{"formula": "hexagonal ordered Mg0.5Zn0.5Se", "sg": "No. 186", "case": "+1.2% biaxial strain in the (0001) plane", "xc": "DFT (PBE)", "remark": "without LO-TO splitting", "highest-frequency Γ mode without LO–TO splitting [cm-1]": 309}
{"formula": "InSe", "sg": "Pnnm", "xc": "MACE-MPA-0 (machine-learned potential)", "remark": "doubtful: it relaxed to a cell whose proportions differ from the given one's by over 8%; without LO-TO splitting", "highest-frequency Γ mode without LO–TO splitting [cm-1]": 209, "measured": "InSe (gamma (layered), R3m): highest zone-centre phonon = 227 cm⁻¹ (Raman)"}
{"formula": "rhombohedral TiSiC2", "sg": "No. 160", "xc": "SevenNet-0 (machine-learned potential)", "remark": "without LO-TO splitting", "highest-frequency Γ mode without LO–TO splitting [cm-1]": 701}
{"formula": "orthorhombic TiVGe2", "sg": "No. 47", "xc": "DFT (PBEsol)", "remark": "without LO-TO splitting", "highest-frequency Γ mode without LO–TO splitting [cm-1]": 364}
{"formula": "α-Sn", "xc": "DFT (PBEsol)", "remark": "without LO-TO splitting", "highest-frequency Γ mode without LO–TO splitting [cm-1]": 183, "measured": "Sn (alpha-Sn, diamond structure, Fd-3m): highest zone-centre phonon = 197 cm⁻¹ (film, Raman spectroscopy)"}
{"formula": "tetragonal MoGeSi", "sg": "No. 99", "xc": "MACE-MPA-0 (machine-learned potential)", "remark": "without LO-TO splitting", "highest-frequency Γ mode without LO–TO splitting [cm-1]": 385}
{"formula": "LaBO3", "sg": "Pnma", "xc": "SevenNet-0 (machine-learned potential)", "remark": "without LO-TO splitting", "highest-frequency Γ mode without LO–TO splitting [cm-1]": 1319}
{"formula": "rhombohedral ScF3", "sg": "No. 167", "xc": "DFT (PBE)", "remark": "without LO-TO splitting", "highest-frequency Γ mode without LO–TO splitting [cm-1]": 618, "measured": "ScF3 (Pm-3m): highest zone-centre phonon = 520 cm⁻¹ (powder, infrared absorption band)"}
{"formula": "orthorhombic Re2AlB2", "sg": "No. 65", "xc": "SevenNet-l3i5 (machine-learned potential)", "remark": "without LO-TO splitting", "highest-frequency Γ mode without LO–TO splitting [cm-1]": 587}
{"formula": "Co6Al2C", "sg": "P4/mmm", "xc": "MACE-MPA-0 (machine-learned potential)", "remark": "without LO-TO splitting", "highest-frequency Γ mode without LO–TO splitting [cm-1]": 612}
{"formula": "tetragonal LiInO2", "case": "-3.6% biaxial strain in the (001) plane, other dimensions held", "xc": "DFT (PBEsol)", "remark": "without LO-TO splitting", "highest-frequency Γ mode without LO–TO splitting [cm-1]": 659}
{"formula": "cubic Si3C5", "sg": "No. 215", "xc": "DFT (PBE)", "remark": "without LO-TO splitting", "highest-frequency Γ mode without LO–TO splitting [cm-1]": 882}
{"formula": "hexagonal LiAs", "sg": "No. 194", "xc": "PET-OMAD-S (machine-learned potential)", "remark": "without LO-TO splitting", "highest-frequency Γ mode without LO–TO splitting [cm-1]": 586}
{"formula": "orthorhombic ordered In0.75Ga0.25P0.25Sb0.5As0.25", "sg": "No. 25", "case": "-3% uniaxial strain along [001], other dimensions held", "xc": "PET-OMat-S (machine-learned potential)", "remark": "without LO-TO splitting", "highest-frequency Γ mode without LO–TO splitting [cm-1]": 296}
{"formula": "WS2", "case": "nanosheet, +1% uniaxial strain along a shortest lattice vector", "xc": "rSCAN", "remark": "without LO-TO splitting", "highest-frequency Γ mode without LO–TO splitting [cm-1]": 437}
{"formula": "cubic ordered InSb0.25As0.75", "sg": "No. 215", "case": "+1% biaxial strain in the (001) plane", "xc": "DFT (PBEsol)", "remark": "without LO-TO splitting", "highest-frequency Γ mode without LO–TO splitting [cm-1]": 202}